First-principles data

At the DFT (PBE) level, Sn3GeSi2N8 [Pm] (+2% biaxial strain in the (100) plane, other dimensions held) shows an average nearest-neighbor distance of 1.871 Å, a shortest N nearest-neighbour distance of 1.746 Å and a distance from N to its farthest first-shell neighbor of 2.097 Å. At the PBE+D3(BJ) level, Zr3HfS2Se6 [Pm, #6] shows a shortest Hf nearest-neighbour distance of 2.536 Å and a distance from Hf to its farthest first-shell neighbor of 2.684 Å. According to DFT (PBE), YTe [P6_3/mmc, #194] has a V/N of 29.7 Å³ per atom. Experimentally, YTe (Fm-3m) has a volume of 28.30 Å³/atom (diffraction). At the PET-MAD-S 1.6 (machine-learned potential) level, B2 RhZr shows a V/N of 18.0 Å³ per atom. In the lab, RhZr (Pm-3m) shows a volume of 17.89 Å³/atom (diffraction). At the Stillinger-Weber (force field) level, HgZn5Se6 [P3m1, #156] shows a V/N of 23.6 Å³ per atom. At the DFT (PBEsol) level, a nanosheet of BiScSe2Te (remark: doubtful) shows an ionization potential (IP) of 6.19 eV. According to PBE0@PBE, ZnCd2S2Se [I-4m2, #119] (+1% biaxial strain parallel to (001)) has a theoretical VBM–CBM gap of 2.73 eV. According to DFT (PBE), ZnFeBaAs2 [Pnma, #62] has an a-axis lattice constant of 10.17 Å, a unit-cell edge length b of 4.182 Å and a unit-cell parameter c of 10.59 Å. According to MACE-MPA-0+D3(BJ) (machine-learned potential), SnO2 [P3_121, #152] has an E_form of -1.53 eV atom⁻¹. Experimentally, SnO2 (rutile, P42/mnm) has a formation enthalpy of -138.8 kcal/mol. At the r2SCAN meta-GGA level, V3B4 [Immm, #71] (-1% biaxial strain parallel to (010)) shows an average DOS within approximately ±0.2 eV of the Fermi level of 0.382 states/eV per atom, an E_strain of 3.770 meV/atom and an average in-plane stress (tensile positive) of -7.139 GPa. At the PET-OMat-S (machine-learned potential) level, In3P2As [Imm2, #44] shows a lowest optical phonon frequency at Γ (imaginary shown as negative) of 57.91 1/cm. According to DFT (PBE), MgZnO2 [Imma] (remark: doubtful: it includes the strain energy of another functional's geometry) has a relative energy vs. R-3m ordering of -3.568 meV/atom. According to DFT (PBEsol), VTaO5 [I4mm, #107] (remark: without LO-TO splitting) has a top zone-centre optical mode of 1012 1/cm. According to DFT (PBE), Al2CuCo2 [I4/mmm, #139] has a resistivity–mean free path product in the basal plane of 9.437 10⁻¹⁶ Ω m² and a ρλ along the c-axis of 16.71 10⁻¹⁶ Ω m². At the PET-OMAD-S (machine-learned potential) level, SnCaNa2O4 [C2/m, #12] (+0.8% biaxial strain parallel to (010)) shows a V/N of 12.9 Å³ per atom. At the CHGNet 0.3.0+D3(BJ) (machine-learned potential) level, Ba2Si [Fm-3m] (-1.5% biaxial strain in the (001) plane) shows a V/N of 39.6 Å³ per atom. At the DFT (PBEsol) level, CrWO6 [Pmm2, #25] (lattice parameters set to WMoO6 values) (remark: doubtful) shows an average nearest-neighbor distance of 1.774 Å and a mean bond length between the Cr site and its 5 nearest neighbours of 1.813 Å. According to SevenNet-0+D3(BJ) (machine-learned potential), ZrHf2S6 [R-3, #148] (remark: without LO-TO splitting) has a top zone-centre optical mode of 338 1/cm. At the HSE06@PBE level, Cd4SSe2Te [Pm] (+0.75% uniaxial strain along [010]) shows a theoretical VBM–CBM gap of 0.98 eV. According to DFT (PBEsol), Zn4GeSiO8 [I-4, #82] has a V/N of 11.7 Å³ per atom. At the DFT (PBEsol) level, B4N3Sb [P3m1, #156] shows an average DOS within approximately ±0.2 eV of the Fermi level of 0.117 states/eV per atom. At the r2SCAN meta-GGA level, NaO4I [I4_1/a, #88] shows a lowest optical phonon frequency at Γ (imaginary shown as negative) of 97.13 1/cm. According to PET-OMat-S (machine-learned potential), ZnMnPI [Cm, #8] (+2.25% biaxial strain parallel to (010)) (remark: doubtful) has an E_strain of 3.870 meV/atom and an average in-plane stress (tensile positive) of 1.003 GPa. According to DFT-LDA, MoW3Te8 [Pm, #6] (uniaxial strain ε = -3% along [100]) has an average DOS within approximately ±0.4 eV of the Fermi level of 0.269 states/eV per atom.